Simulation summary

Within DFT (PBE), Y4Fe16B3C (space group P-6m2) is found to have an atomic volume of 12.9 Å³/atom. LaCeCu2Sn2 (space group #164) (+3% biaxial strain in the (11-20) plane) was studied in DFT (PBE), where its magnetic moment equals 0.15 μB per atom. Within hybrid DFT (HSE06), MnSe2 (space group Fd-3m) (on the lattice of MnS2) is found to have a calculated band gap Eg of 0.00 eV. CaCdCo4O8 (space group #216) (-2% biaxial strain in the (001) plane) was studied in DFT (PBE), where its energy relative to the unstrained structure equals 3.340 meV per atom and its mean in-plane stress σ∥ (positive = tensile) equals -2.209 GPa. LiZnVS4 (space group I-4) (at 0.5 GPa) was studied in MACE-MPA-0+D3(BJ) (machine-learned potential), where its K0 equals 33 GPa. Within PBE+U, FeZn2O3 (space group #15) is found to have a magnetic moment of 0.00 μB per atom. ordered GeS0.5Se0.5 (space group #31) (-0.5% uniaxial strain along [100]) was studied in rev-vdW-DF2, where its lattice parameter a equals 3.773 Å, its length of lattice vector b equals 10.82 Å, its lattice constant c equals 4.363 Å, its D_calc equals 4.778 g/cc, its average nearest-neighbor distance equals 2.511 Å and its shortest S–neighbor distance in the first coordination shell equals 2.444 Å. Within DFT (PBE), ferroelectric LiTaO3 (space group R3c) is found to have an εs of 43.4. In the lab, it shows a static permittivity of 45 (single crystal). Within DFT (r2SCAN), YSc2N3 (space group #139) (+2.4% biaxial strain in the (001) plane, other dimensions held) is found to have an average nearest-neighbor distance of 2.241 Å, a shortest Y–neighbor distance in the first coordination shell of 2.390 Å and a distance from yttrium to the furthest atom in its first coordination sphere of 2.402 Å. Within DFT (LDA), 2H-WSe2 (space group #194) (+1.2% biaxial strain in the (0001) plane) is found to have an atomic volume of 19.8 Å³/atom. As measured, unstrained WSe2 (P63/mmc) has a volume of 20.26 Å³/atom (diffraction). A freestanding sheet of TiSnSSe3 was studied in DFT (r2SCAN), where its lattice parameter a equals 3.648 Å, its length of lattice vector b equals 6.473 Å, its average nearest-neighbor distance equals 2.541 Å, its thickness d from the bottommost to the topmost atom equals 3.103 Å, its shortest S–neighbor distance in the first coordination shell equals 2.413 Å and its distance from sulfur to the furthest atom in its first coordination sphere equals 2.590 Å. HfTaC2 (space group #123) was studied in PET-OMAD-S (machine-learned potential), where its atomic volume equals 11.5 Å³/atom. Within GFN1-xTB (tight binding), a freestanding sheet of ordered W0.5Mo0.5Se2 (+1% biaxial strain in its plane) is found to have a me* of 0.54 m_e. ordered Mg0.75Zn0.25O (space group #11) was studied in DFT (PBE) (remark: without LO-TO splitting), where its highest phonon wavenumber at q = 0 (without LO–TO splitting) equals 622 1/cm. Within DFT (PBE), Zr2Ni12P7 (space group P-6) is found to have a ΔEf of -0.75 eV/atom. defect pyrochlore AgTaO3 (-1.2% biaxial strain in the (110) plane) was studied in DFT (PBE) (remark: doubtful), where its directional harmonic mean hole mass ⟨1/mh*⟩⁻¹ equals 1.101 m_e. PbZrO2Se (space group P4/mmm) was studied in DFT (PBEsol), where its minimum optical phonon frequency ω_min at the Γ point (imaginary modes negative) equals -191.4 1/cm. rhombohedral Al4C3 (space group #166) (+0.8% biaxial strain in the (0001) plane) was studied in DFT (PBE), where its atomic volume equals 11.8 Å³/atom. In the lab, unstrained Al4C3 (R-3m) shows a volume of 11.42 Å³/atom (diffraction). Within MACE-MPA-0 (machine-learned potential), NbWSi4 (space group #65) is found to have a K0 of 248 GPa. Within DFT (PBEsol), CsSrBr3 (space group #62) is found to have a calculated lowest direct band-gap energy E_dir of 4.285 eV. C14 TaCo2 (spins alternating (11-20) planes) was studied in DFT (PBE), where its magnetic moment equals 0.00 μB per atom. Within PBE+U, Gd3Mn6Co5B4 (space group #191) is found to have an atomic volume of 12.6 Å³/atom. YIn4N5 (space group #87) (+0.75% biaxial strain in the (001) plane) was studied in mBJ, where its directional harmonic mean hole mass ⟨1/mh*⟩⁻¹ equals 0.643 m_e. layered α-LiAlO2 (+2.4% biaxial strain in the (0001) plane, other dimensions held) was studied in DFT (PBEsol), where its energy relative to the unstrained structure equals 13.10 meV per atom and its mean in-plane stress σ∥ (positive = tensile) equals 10.86 GPa.